GGA-PBEsol gives Co₃IrRu₂Ta₂ (C2/m) ((001)-plane biaxial strain: +1.5%) a volume of 13.5 Å^3/atom.
PW91 predicts that AlSc₂Mg (Fm3̄m) has a volume of 20.9 Å^3/atom.
GGA-PBEsol gives wurtzite ZnO (P63mc) (+0.5% uniaxial strain along [11-20]) a volume of 11.9 Å^3/atom. As measured, unstrained ZnO (P63mc) has a volume of 11.90 Å³/atom (293 K, diffraction).
PET-MAD-S 1.6 (machine-learned potential) gives In2GaP2Sb (P3m1) a volume of 26.6 Å^3/atom.